First-principles data

| compound | space group | system | functional | remark | volume [A^3/atom] | experiment |
|---|---|---|---|---|---|---|
| CoNi4Si10 | R-3m | +0.75% uniaxial strain along [0001] | DFT (LDA) | - | 12.7 | - |
| GaAlNP | P3m1, No. 156 | - | PW91 | - | 16.1 | - |
| cohenite (iron carbide) | - | +2% uniaxial strain along [001] | SevenNet-0 (machine-learned potential) | - | 9.6 | unstrained Fe3C (Pnma): volume = 9.66 Å³/atom (4 K, diffraction) |
| cubic zinc(II) sulfide | - | at 3 GPa | DFT-PBEsol | - | 18.6 | ZnS (F-43m) at ambient pressure: volume = 19.09 Å³/atom (diffraction) |
| Pt3NiGeSi3 | Pm | at 4 GPa | PET-OMat-S (machine-learned potential) | - | 14.6 | - |
| In3PSb2 | I4/mmm | - | DFT-PBE | - | 26.6 | - |
| SnSi5C6 | R3 | - | DFT-PBE | - | 11.4 | - |
| CdRuPBi | R3m | - | SevenNet-0 (machine-learned potential) | doubtful: it relaxed to a cell whose proportions differ from the given one's by over 8% | 22.8 | - |